First-principles data

Calculations on Nb$_{3}$Ti$_{4}$Mo in #123 with DFT (r2SCAN) yield a mass per unit volume of 6.912 g cm⁻³, a mean nearest-neighbor separation of 2.777 Å, an a of 3.183 Å, a lattice parameter c of 13.43 Å and an average first-shell bond length around the Ti site of 2.918 Å. With PET-OMAD-S (machine-learned potential), we obtain for Sc$_{3}$Pd$_{2}$Zn$_{3}$Si in #189 an incompressibility of 101 GPa. With PET-OMAD-S (machine-learned potential), we obtain for TaNbAsN in #7 an incompressibility of 140 GPa. With OFR2, we obtain for Sr2ScAlO6 in Fm-3m a heat of formation of -2.82 eV atom⁻¹. With DFT (PBEsol), we obtain for Hg$_{3}$NCl$_{3}$ in #6 a directionally averaged hole effective mass (harmonic mean) of 1.190 m_0, a Voigt–Reuss–Hill shear modulus of 5.91 GPa, a Young's modulus (Voigt–Reuss–Hill average) of 16.67 GPa, a Hill-averaged Poisson ratio of 0.410 and a v$_{L}$ (polycrystal) of 2.344 km/s. Calculations on Ti4Pt in R-3m with DFT (PBEsol) yield a ρ(300 K) of 57.6 uOhm cm. With DFT (PBEsol), we obtain for Cs$_{2}$LiAlCl$_{6}$ in #225 a calculated electronic band gap of 3.94 eV. With PET-OMat-S (machine-learned potential), we obtain for Ag$_{2}$NiSnS$_{4}$ in #42 an atomic volume of 22.4 Å^3/atom. With DFT-LDA, we obtain for Ca$_{3}$GaN in #221 a lowest zone-centre optic mode frequency (negative when imaginary) of 98.62 cm⁻¹. Calculations on Ba$_{2}$Cu$_{2}$Cd$_{2}$S$_{5}$ in #12 with DD-RSH-CAM+SOC yield a calculated electronic band gap of 2.71 eV. Measurements on it find a band gap of 2.21 eV (UV-vis diffuse reflectance). With DFT (r2SCAN), we obtain for BaSr$_{2}$S$_{3}$ in #164 a calculated electronic band gap of 2.71 eV. Calculations on ScSe in P-6m2 with LAK yield an atomic volume of 21.4 Å^3/atom. In the lab, ScSe (Fm-3m) shows a volume of 20.09 Å³/atom (diffraction). With DFT (r2SCAN), we obtain for La2AlTe in Cmcm (on the lattice of La2InTe) a calculated electronic band gap of 0.00 eV. Calculations on GaBr$_{2}$I in #194 (under biaxial strain of -1% in the (11$\bar{2}$0) plane) with hybrid DFT (HSE06) yield a calculated direct gap E$_{g}$,dir of 2.045 eV. With SevenNet-0 (machine-learned potential), we obtain for CuSiAsSe in R3m a c$_{44}$ of 11.14 GPa, a Hill-averaged Poisson ratio of 0.394, a v$_{L}$ (polycrystal) of 4.162 km/s, a polycrystalline shear wave velocity of 1.741 km/s and a Debye characteristic temperature from elastic data of 211.6 K. Calculations on YNaSTe in #160 with DFT (PBEsol) yield an atomic volume of 26.9 Å^3/atom. Calculations on ZrRu$_{4}$Si$_{3}$ in #123 with DFT-LDA yield a mean density of states in a window of roughly ±0.2 eV centred on E$_{F}$ of 0.223 states/eV per atom. With r²SCAN+D3(BJ)-ATM, we obtain for rhombohedral perovskite LaAlO$_{3}$ (under biaxial strain of -3% in the (0001) plane) an ε(0) of 24.5. In experiments on unstrained LaAlO3 (R-3c), the static permittivity is 24.1 (single crystal, K11 and K33 about equal, at 145 GHz). Calculations on CaZnGa2Si in Imm2 with DFT (r2SCAN) yield an atomic volume of 18.9 Å^3/atom. Calculations on BaSrTe$_{2}$ in #123 (external pressure of 3 GPa) with hybrid DFT (HSE06) yield a calculated direct gap E$_{g}$,dir of 2.202 eV. Calculations on CuInSn in R-3m with PET-OMat-S (machine-learned potential) yield a heat of formation of -0.01 eV atom⁻¹. Calculations on Zr$_{6}$ScGa$_{2}$C$_{3}$ in #12 with DFT-LDA (remark: doubtful: it includes the strain energy of another functional's geometry) yield a heat of formation of -0.62 eV atom⁻¹. Calculations on AlZrZnSn in #47 with SOGGA yield an atomic volume of 18.1 Å^3/atom. With HISS, we obtain for Hg2InAlBr4 in P1 (on the lattice of Hg2InAlCl4) a calculated direct gap E$_{g}$,dir of 1.123 eV. Calculations on γ-GaSe with r²SCAN+D3(BJ) (remark: without LO-TO splitting) yield a highest Γ-point phonon frequency of 312 cm⁻¹. In the lab, it shows a highest zone-centre phonon of 307.4 cm⁻¹ (γ, single crystal, 298 K, A1 mode, Raman scattering). With hybrid DFT (HSE06), we obtain for Ag$_{2}$CdGeS$_{2}$TeSe in #1 an average distance from Se to its 4 nearest neighbors of 2.611 Å. With r²SCAN+D4, we obtain for Ca3ZnO4 in Cmmm a mean electronic dielectric constant ε$_{∞}$ of 3.868 and a polarization-averaged long-wavelength refractive index of 1.967. With PET-OMat-S (machine-learned potential), we obtain for Rb$_{2}$HgGeSe$_{4}$ in #121 (under biaxial strain of -0.5% in the (100) plane) an E$_{strain}$ of 0.218 meV atom⁻¹ and a mean biaxial stress (tension positive) of -0.228 GPa. Calculations on zinc-blende CdSe in F-43m (-3% biaxial strain in the (110) plane) with bond-order (force field) yield an atomic volume of 26.8 Å^3/atom. When unstrained CdSe (P63mc) is measured, the volume is 28.05 Å³/atom (diffraction). With WC, we obtain for VGeSi in I4mm (on the lattice of WGeSi) a mean density of states in a window of roughly ±0.2 eV centred on E$_{F}$ of 0.448 states/eV per atom and a ⟨v$_{F}$⟩ of 4.748 10⁵ m/s. Calculations on BaCaZnTe$_{3}$ in #63 with DFT (r2SCAN) yield an a of 4.522 Å, a unit-cell parameter b of 15.07 Å, a lattice parameter c of 11.86 Å, a mass per unit volume of 5.138 g cm⁻³, a mean nearest-neighbor separation of 2.895 Å and a shortest Zn–X distance (X in the first shell) of 2.639 Å. Calculations on ZnY$_{2}$Sc in #123 with DFT (PBEsol) (remark: without LO-TO splitting) yield a highest Γ-point phonon frequency of 177 cm⁻¹.